1. ordered Rb0.5Na0.5F [P4/mmm]: DFT (r2SCAN) volume 18.5 Å³/atom
2. boron nitride [P-6m2], sheet, number of layers: 3: HSE06@PBE computed band gap 5.72 eV; vs measured: BN (P-6m2): optical gap = 6.1 eV (film, 1 layer, 10 K, deep-UV reflectance and photoluminescence)
3. Cd5Sn [R32], neutral Cd vacancy (next to 9 Cd and 3 Sn), 24-atom cell, Sn-rich: MACE-MPA-0 (machine-learned potential) defect formation energy 0.14 eV
4. Co1 Fe1 Ni1 (010) [Imm2], thickness t = 3.5 Å: DFT-PBEsol net moment 1.81 μB/atom
5. TiSb2 [I4/mcm], (101) surface, 10.8 Å film: DFT-PBEsol density of states within about 0.2 eV of the Fermi level 0.629 states/eV per atom
6. Na1 Sb1 Te2 [R-3m], neutral Cu(i), 28-atom simulation cell: PBE0 largest spin moment on one atom 0.040 μB
7. Hf1 N1 Ti1 [Pmn21]: DFT-PBEsol lattice constant a 3.118 Å, lattice constant b 5.143 Å, lattice constant c 5.070 Å, density 9.818 g/cm³, mean distance to the nearest neighbour 2.123 Å, shortest distance between two atoms 2.085 Å
8. SrCd [Pm-3m]: DFT (r2SCAN) density of states within about 0.4 eV of the Fermi level 0.701 states/eV per atom
9. boron monophosphide, (110) film, thickness ~10 Å, Sb replacing the outermost P atoms: DFT-PBEsol work function 4.07 eV
10. TiNbSi4 [Amm2]: PET-MAD-S 1.6 (machine-learned potential) (remark: without LO-TO splitting) top optical phonon 459 cm-1
11. ZrNCl [R-3m], neutral O interstitial, 24-atom cell: PBE+D3(BJ) largest shift of a host atom 0.844 Å
12. MgCdTe2 [R3m], (11-20) surface, 9.3 Å film: DFT-PBE surface energy 0.25 J/m2
13. Cd4ZnS2Te3 [Cm], neutral Cd vacancy (next to 1 S and 3 Te), 30-atom cell: DFT-PBE mean outward shift of the defect site's first shell of neighbours -0.304 Å, largest shift of a host atom 0.370 Å
14. ordered Sc0.5In0.125Al0.25Ga0.125N [P2/m]: DFT-PBEsol density 5.246 g/cm³, mean distance to the nearest neighbour 2.144 Å, lattice constant a 5.380 Å, lattice constant b 3.085 Å, lattice constant c 10.26 Å, β of the conventional cell 99.73 °
15. ZnCd5W2N8 [P1]: DFT-PBEsol volume 14.6 Å³/atom
16. WMo [Cmmm], (010) surface, 11.1 Å film: LDA (VWN) density of states within about 0.2 eV of the Fermi level 0.766 states/eV per atom
17. Nb1 S7 Se1 V1 W2 [Pm]: optB88-vdW energy of formation -1.01 eV/atom
18. As1 Cd2 I1 (11-20) [R3m], thickness t = 4.5 Å: DFT-PBE electron affinity 3.16 eV
19. TaCo2Ag [P4/mmm]: DFT-PBE lattice constant a 4.021 Å, lattice constant c 3.377 Å, density 12.37 g/cm³, mean distance to the nearest neighbour 2.626 Å, mean distance from Ag to its 12 nearest neighbours 2.698 Å
20. Ca1 Cd1 I4 [P2/m], sheet, number of layers: 3: PBE+D3 computed smallest direct gap 2.598 eV
21. hcp Y [P63/mmc], (11-20) surface, 7.2 Å film: MEAM (force field) surface energy 1.56 J/m2
22. HfZr3Ga2 [Fmm2]: PET-OMAD-S (machine-learned potential) transverse speed of sound in a polycrystal 2.489 km/s, elastic Debye temperature 306.7 K
23. Sb3 Sc1 Se2 Te4 [Pm], sheet, number of layers: 2: PBE+D3(BJ) computed band gap 0.30 eV
24. alpha-KHF2 [I4/mcm], neutral H interstitial, 32-atom cell: MS2 (remark: doubtful: the cell's symmetry or starting geometry may have kept it from a lower structure) computed widest gap near the Fermi level 7.259 eV, computed gap between filled and empty levels 0.000 eV
25. Cr1 Ge2 Mn1 (110) [Fm-3m], thickness t = 4.1 Å: DFT (LDA) mean distance to the nearest neighbour 2.529 Å, distance between the film's outermost nuclei 2.527 Å, shortest distance between two atoms 2.520 Å
26. Ni1 O3 P1 [C2/m], sheet, 1-layer: HSEsol (remark: not the ground state; doubtful: the step to a band edge, which was taken from another method's bands, may not hold here) ionization energy 8.48 eV
27. Hf2SiGe [Pmmm]: DFT-PBE density of states within about 0.4 eV of the Fermi level 0.469 states/eV per atom
28. AlTaO4 [C2/m], (100) surface, 17.4 Å film: DFT (LDA) electron affinity 4.19 eV
29. PdSe [P-3m1], neutral Pd vacancy, 36-atom cell, Se-rich: PET-MAD-S 1.6 (machine-learned potential) defect formation energy -0.44 eV
30. spinel ZnNi2O4: DFT-PBE net moment 0.29 μB/atom
31. Al3 Ni1 Pt1 (11-20) [P3m1], thickness t = 4.1 Å: DFT-PBEsol (remark: doubtful) density of states within about 0.2 eV of the Fermi level 0.523 states/eV per atom
32. Cu3 Ni3 Sb2 [P-4m2], Pb(Sb) (next to 8 Cu and 4 Ni), 1 of 8 replaced: DFT-PBEsol substitution energy 0.94 eV